rev-vdW-DF2 gives Sn$_2$Zr$_3$S$_3$Se$_7$ (P3m1) an average electron effective mass of 0.44 m0.
SevenNet-l3i5 (machine-learned potential) predicts that In$_3$Ag$_2$Ni (P3m1) (remark: without LO-TO splitting) has an ω$_{max}$(Γ) of 224 cm^-1.
PBEsol predicts that Co$_6$FeHf$_2$ (C2/m) (+3% (010) biaxial strain, out-of-plane dimension fixed) has a DOS within ~0.2 eV of E$_F$ of 1.407 states/eV per atom, a spin polarization ratio near the Fermi energy of -53.73 %, a highest spin magnetic moment among all atomic sites of 2.080 μ_B and an average in-plane normal stress (+ tensile, − compressive) of 11.90 GPa.
PBEsol+DMFT predicts that CuMnHf$_4$ (P4/mmm) (ε_[100] = -0.5%, uniaxial) has a largest lasting magnetic moment of any d shell in the paramagnetic regime of 0.845 μ_B, an instantaneous d-shell moment (maximum over sites) of 1.977 μ_B and a quasiparticle mass enhancement of 1.393.
PBEsol gives PbRuLaSi (P2$_1$/m) an atomic volume of 21.9 Å3/atom.
LDA (VWN) predicts that IrY$_3$ (Cmcm) (P = 8 GPa) has a DOS within ~0.2 eV of E$_F$ of 1.072 states/eV per atom.
PET-OMat-S (machine-learned potential) predicts that Co3Cu (P63/mmc) has an elastic stiffness c44 of 72.78 GPa, a Poisson's ratio from the Hill-averaged bulk and shear moduli of 0.306, a longitudinal sound speed in the polycrystalline material of 5.828 km s⁻¹, a transverse sound velocity v$_t$ of the polycrystalline aggregate of 3.084 km s⁻¹ and a Θ$_D$ (elastic) of 460.1 K.
PBEsol gives CoCuNaTeSe (P3m1) a formation enthalpy of -0.24 eV atom⁻¹.
MS2 predicts that TiAgCoCu (Pmmm) has a DOS within ~0.2 eV of E$_F$ of 0.942 states/eV per atom and a mean carrier speed at the Fermi energy of 2.534 10⁵ m/s.
HSE06 gives InNaAsH (P6$_3$mc) a calculated energy gap of 1.65 eV.
GFN1-xTB (tight binding) gives CdPb$_4$Te$_5$ (Immm) an atomic volume of 30.0 Å3/atom.
PBEsol+DMFT gives GaNi$_6$Ta (P4/mmm) a largest lasting magnetic moment of any d shell in the paramagnetic regime of 0.037 μ_B, an instantaneous d-shell moment (maximum over sites) of 1.031 μ_B and a quasiparticle mass enhancement of 1.249.
OFR2 gives Ga$_2$Y$_6$CN (P4/mmm) an atomic volume of 21.6 Å3/atom.
mTASK predicts that Fe3InSn2 (P6/mmm) (at 16 GPa) has a net magnetization of 0.00 μ_B/atom.
PBEsol+DMFT gives Ni$_5$Pd$_2$Fe$_2$ (C2/m) (biaxially strained by +1.5% in the (010) plane) a largest lasting magnetic moment of any d shell in the paramagnetic regime of 2.644 μ_B and an instantaneous d-shell moment (maximum over sites) of 2.833 μ_B.
SevenNet-0 (machine-learned potential) gives V2MoPb (Ama2) a Hill-averaged shear modulus G$_H$ of 31.43 GPa, a modulus of elasticity (Hill average) of 88.40 GPa, a Poisson's ratio from the Hill-averaged bulk and shear moduli of 0.406, a longitudinal sound speed in the polycrystalline material of 4.390 km s⁻¹, a transverse sound velocity v$_t$ of the polycrystalline aggregate of 1.745 km s⁻¹ and a Θ$_D$ (elastic) of 232.2 K.
PBEsol predicts that Pb$_4$Pd$_3$ (C2/m) has a calculated energy gap of 0.00 eV.
LDA predicts that AgCrTeF2 (P4/mmm) (spins up-up-down) has a net magnetization of 0.23 μ_B/atom.
rVV10+SOC predicts that Ni$_5$Ir (P$\bar{6}$2m) has a DOS within ~0.2 eV of E$_F$ of 1.647 states/eV per atom, a highest spin magnetic moment among all atomic sites of 0.639 μ_B and a maximum absolute local orbital moment of 0.061 μ_B.
MACE-MPA-0 (machine-learned potential) gives NdScOS2 (P4/nmm) a formation enthalpy of -2.46 eV atom⁻¹.
HSE06 predicts that RuZrTi$_2$N$_4$ (P$\bar{6}$m2) has a formation enthalpy of -0.84 eV atom⁻¹.
PBEsol+SOC gives V4Mn5O12 (C2/c) a calculated energy gap of 0.00 eV.
PBEsol gives Pb$_3$SeO$_6$ (R$\bar{3}$) (keeping the Ba$_3$SeO$_6$ lattice) an average electron effective mass of 0.45 m0.
r2SCAN gives HfScP$_2$ (R$\bar{3}$m) a DOS within ~0.2 eV of E$_F$ of 0.340 states/eV per atom, a mean carrier speed at the Fermi energy of 7.009 10⁵ m/s, a Hill-averaged shear modulus G$_H$ of 82.92 GPa, a modulus of elasticity (Hill average) of 204.0 GPa, an elastic stiffness c11 of 232.2 GPa and an elastic stiffness c12 of 62.64 GPa.
OFR2 gives Zn$_4$RuY (F$\bar{4}$3m) a DOS within ~0.2 eV of E$_F$ of 0.587 states/eV per atom.
SOGGA predicts that α-PdTi (ε_[001] = -1%, uniaxial) has an atomic volume of 14.9 Å3/atom. Experiment gives unstrained PdTi (Pm-3m) a volume of 16.08 Å³/atom (diffraction).
MACE-MPA-0 (machine-learned potential) predicts that Ga$_3$Fe$_7$ (C2/m) has a formation enthalpy of -0.09 eV atom⁻¹.
MACE-MPA-0 (machine-learned potential) gives MoW$_5$N$_6$ (P3m1) (biaxially strained by -2% in the (0001) plane) a strain energy E$_s$ of 12.91 meV/atom and an average in-plane normal stress (+ tensile, − compressive) of -9.627 GPa.
r2SCAN gives CdZnCsBO$_3$Cl$_2$ (R3) (P = 1.5 GPa) an atomic volume of 23.7 Å3/atom.
r2SCAN gives Sn$_2$ZnNiU$_2$ (P$\bar{6}$m2) (biaxially strained by +3% in the (0001) plane) a DOS within ~0.2 eV of E$_F$ of 0.805 states/eV per atom, a spin polarization ratio near the Fermi energy of 41.40 %, a highest spin magnetic moment among all atomic sites of 2.938 μ_B, a strain energy E$_s$ of 17.60 meV/atom and an average in-plane normal stress (+ tensile, − compressive) of 4.754 GPa.
r2SCAN gives Cu$_4$Cd$_3$Rh (I4/mmm) (keeping the RhAu$_3$Cu$_4$ lattice) a DOS within ~0.2 eV of E$_F$ of 0.386 states/eV per atom.
LDA gives hexagonal Ge$_2$Bi$_2$Te$_5$ (P$\bar{3}$m1) (-2.4% (0001) biaxial strain, out-of-plane dimension fixed) a calculated energy gap of 0.38 eV.